When C6H2B2Cl2S4 (space group P-1) (at 2 GPa) is calculated with mTASK (remark: doubtful), the hole mass (harmonic mean over directions) is 0.961 m_e.
When Zn3Hg2S4Se (space group I-4m2) is calculated with Stillinger-Weber (force field), the bulk modulus is 71 GPa.
We ran r2SCAN on ZrNa2SeO6 (space group R-3) ((0001) plane strained biaxially by +2%, remaining dimensions unchanged) and found that its mean in-plane stress, positive in tension is 6.992 GPa.
We ran PBEsol+SOC on URuAl5 (space group P4/mmm) (remark: not the ground state) and found that its density of states within about 0.2 eV of the Fermi level is 0.924 states/eV per atom, its largest spin moment on one atom is 1.049 μB and its largest orbital moment on one atom, in size is 1.215 μB.
We ran r2SCAN on Au6PtAg (space group I4/mmm) and found that its calculated band gap is 0.00 eV.
We ran r²SCAN+D3(BJ) on TaMoS2Se2 (space group P-6m2) (biaxial ε_∥ = +0.8%, (0001) plane) and found that its density of states within about 0.2 eV of the Fermi level is 0.455 states/eV per atom.
We ran r²SCAN+SOC on Al2Ga3Zr3 (space group Pmmm) and found that its density of states within about 0.2 eV of the Fermi level is 0.453 states/eV per atom.
When NbW3Se5Te3 (space group P3m1) (+3% uniaxial strain along [0001]) is calculated with r²SCAN+rVV10, the mean transverse strain is -0.131 %.
When BiAsTe (space group Pnma) is calculated with B3PW91, the calculated smallest direct gap is 1.024 eV.
We ran r2SCAN on SnCu5 (space group R32) (under +1.5% shear between [1-100] and [0001]) and found that its mean distance to the nearest neighbour is 2.598 Å, its shortest distance from Cu to its first shell of neighbours is 2.570 Å and its longest distance from Cu to its first shell of neighbours is 2.702 Å.
We ran r2SCAN on NaTaF6 (space group P42/mcm) and found that its energy of formation is -3.46 eV per atom.
When Y2Si2Se7 (space group C2/m) is calculated with HSE03, the calculated smallest direct gap is 1.682 eV.
We ran PBEsol on rhombohedral Bi (space group R-3m) (-2% biaxial strain in the (10-10) plane) (remark: doubtful: this method may have relaxed the cell to another structure than the given one) and found that its density of states within about 0.2 eV of the Fermi level is 0.109 states/eV per atom, its energy relative to the unstrained cell is 2.789 meV/atom and its mean in-plane stress, positive in tension is -0.345 GPa.
When Ta4C3P (space group R-3m) is calculated with TM, the density of states within about 0.2 eV of the Fermi level is 0.377 states/eV per atom.
When CsLiHgF6 (space group P-31c) is calculated with vdW-DF3-opt2 (remark: doubtful: it includes the strain energy of another functional's geometry), the energy relative to the P312 order is -0.055 meV/atom.
When Ta2O5 (space group C2/m) (uniaxially strained by +2.4% along [100]) is calculated with r2SCAN, the calculated smallest direct gap is 3.782 eV. Measurements on unstrained Ta2O5 (Amm2) find a band gap of 4.0 eV (powder, diffuse reflectance).
We ran HSE06 on La3Al2In4 (space group C2/m) and found that its volume is 26.8 Å³ per atom.
When C6H16Al2Cl4N2 (space group P-1) (at 1.5 GPa) is calculated with r²SCAN+D3(BJ), the mean electron mass is 0.85 electron masses.
When ZnSiO3 (space group R32) (-1.5% biaxial strain in the (0001) plane) is calculated with PBEsol+D3, the calculated band gap is 3.39 eV.
We ran r2SCAN on Ni3PtSe6 (space group R3) and found that its density is 7.744 g/cm³, its mean distance to the nearest neighbour is 2.422 Å, its lattice constant a is 6.200 Å, its lattice constant c is 16.33 Å and its mean distance from the Se site to its 4 nearest neighbours is 2.456 Å.
When PtSSe (space group P3m1) (at 1.5 gigapascals) is calculated with r²SCAN+D3(BJ), the change in volume is -4.771 %.
We ran r2SCAN on wurtzite CdS (space group P63mc) and found that its volume is 25.5 Å³ per atom. Experiment gives it a volume of 25.12 Å³/atom (diffraction).
We ran evGW0@r²SCAN on PdCs2S2 (space group Cmc21) (biaxial ε_∥ = -2.4%, (100) plane) and found that its calculated smallest direct gap is 2.958 eV.
We ran HSE03 on Hf2Te (space group Cmcm) (with the lattice vectors of Ti2Te) and found that its calculated band gap is 0.00 eV.
We ran PBEsol on B1 PuSb (biaxial ε_∥ = +2.25%, (001) plane) and found that its density of states within about 0.2 eV of the Fermi level is 4.356 states/eV per atom, its mean Fermi velocity is 0.652 10⁵ m/s, its spin polarisation near the Fermi level is 97.62 %, its largest spin moment on one atom is 5.031 μB, its energy relative to the unstrained cell is 15.92 meV/atom and its mean in-plane stress, positive in tension is 3.655 GPa. When unstrained PuSb (NaCl type, Fm-3m) is measured, the ordered moment is 0.75 μB (for Pu, ferromagnetic phase).
When AuRuF6 (space group P-31c) is calculated with HSE06, the calculated band gap is 0.94 eV.
When Ga2InBP4 (space group Pm) is calculated with GFN1-xTB (tight binding), the volume is 20.6 Å³ per atom.
We ran MACE-MPA-0+D3(BJ) (machine-learned potential) on C2HgN2 (space group I-42d) (remark: doubtful: it relaxed to a cell whose proportions differ from the given one's by over 8%) and found that its volume is 21.5 Å³ per atom. Experiment gives it a volume of 20.90 Å³/atom (diffraction).
We ran r2SCAN on Hf2Ge (space group I4/mcm) (uniaxially strained by +3% along [110]) and found that its density of states within about 0.2 eV of the Fermi level is 0.377 states/eV per atom and its uniaxial stress, positive in tension is 6.048 GPa.
When ZnPb2O2Cl2 (space group C2/m) is calculated with r²SCAN+rVV10, the mean electron mass is 0.45 electron masses.
When RhRuTiB (space group F-43m) is calculated with HSE06, the energy of formation is -0.59 eV per atom.
When BiMnLi (space group P4/nmm) is calculated with MACE-MPA-0 (machine-learned potential) (remark: not the ground state), the volume is 24.1 Å³ per atom.